Calculated properties

Formula	Space group	System	Method	Remark	Result	observed
α-lithium oxide	-	+1.6% biaxial strain in the (110) plane	r2SCAN-L	doubtful: the result may have an error that comes from the set-up or the analysis	average in-plane stress (tensile positive) 3.993 GPa	-
BaFe2Si2N	I4/mmm	-	DFT-PBEsol	-	theoretical electronic band gap 0.00 eV	-
KCuC2	P4/mmm	-	hybrid DFT (HSE06)	-	elastic constant C13 1.04 GPa; elastic constant C33 313.7 GPa; elastic constant C44 2.28 GPa; Voigt-Reuss-Hill Poisson ratio ν_VRH 0.287	-
YFe2P2	I4/mmm	-	PET-OMat-S (machine-learned potential)	-	formation energy per atom -1.03 eV per atom	-
Cd2MnS3	P63mc	-	vdW-DF-cx	not the ground state	net magnetization 0.83 Bohr magnetons per atom	-
MoCoPt2	Cmcm	-	SevenNet-0 (machine-learned potential)	-	volume 14.5 Å³/atom	-
CaAlInO4	P2_1/m	-	rMS-RPBEl	-	formation energy per atom -2.31 eV per atom	-
GaAl2N3	Imm2	-	HSE06+BSE	-	n_BSE(589 nm) 2.291	GaAl2N3 (alloy, P63mc): refractive index = 2.174 (film, in the basal plane, prism coupling at 632.8 nm)
In2GaAl2P5	I-4m2	-	DFT (r2SCAN)	-	theoretical smallest direct gap 1.841 eV	-
Ga2AlN2Sb	P3m1	-	DFT (r2SCAN)	-	density of states within about 0.4 eV of the Fermi energy 0.175 states/eV per atom	-
CrWPt8Pd2	Fmmm	-	PBEsol+DMFT	-	maximum long-time d-shell magnetic moment in the paramagnetic phase 2.095 Bohr magnetons; maximum equal-time d-shell moment 2.856 Bohr magnetons; effective mass enhancement 1.761	-
MgLi2SnTe4	I-4	-	PET-OMAD-S (machine-learned potential)	-	wavenumber of the lowest-lying optical phonon at the Brillouin zone centre (negative if imaginary) 40.80 cm^-1	-
CuAl2-type Ta2Ni	-	-	optB86b-vdW	-	formation energy per atom -0.23 eV per atom	-
Ga2NSb	Pmc2_1	+1.2% uniaxial strain along [100]	DFT-PBEsol	-	theoretical electronic band gap 0.00 eV	-
1T-niobium diselenide	P-3m1	-	DFT (LDA)	-	density of states within about 0.2 eV of the Fermi energy 0.640 states/eV per atom; average band velocity magnitude at E_F 4.343 10⁵ m/s	-
Al2InP3	P6_322	-	hybrid DFT (HSE06)	-	wavenumber of the lowest-lying optical phonon at the Brillouin zone centre (negative if imaginary) -58.48 cm^-1	-
PNO	Cc	+3% biaxial strain in the (001) plane	PET-OMat-S+D3(BJ) (machine-learned potential)	-	volume 13.0 Å³/atom	-
InGa3PSb3	P3m1	-	MS-B86bl	doubtful: it includes the strain energy of another functional's geometry	formation energy per atom -0.08 eV per atom	-
lithium tetraselenophosphate	I-42m	-	DFT (r2SCAN)	without LO-TO splitting	highest-frequency Γ mode without LO–TO splitting 433 cm^-1	-
Zr6GaSi	Pm-3	-	hybrid DFT (HSE06)	-	density of states within about 0.2 eV of the Fermi energy 1.071 states/eV per atom	-
Zr6PtBiSb	P-6	-	hybrid DFT (HSE06)	-	longitudinal wave velocity of the polycrystalline aggregate 4.897 km/s; transverse elastic wave velocity in the polycrystal 2.762 km/s; elastic Debye temperature θ_D 325.7 K	-
Ag2GaBO4	I-4	-	hybrid DFT (HSE06)	-	wavenumber of the lowest-lying optical phonon at the Brillouin zone centre (negative if imaginary) 74.55 cm^-1	-
wurtz-kesterite copper zinc silicon sulfide	-	+0.75% biaxial strain in the (001) plane	hybrid DFT (HSE06)	-	theoretical electronic band gap 3.04 eV	unstrained Cu2ZnSiS4 (orthorhombic, wurtzite-derived, Pmn21): band gap = 3.04 eV
WRu	Pmma	-	DFT (LDA)	-	density of states within about 0.2 eV of the Fermi energy 1.058 states/eV per atom; average band velocity magnitude at E_F 3.780 10⁵ m/s	-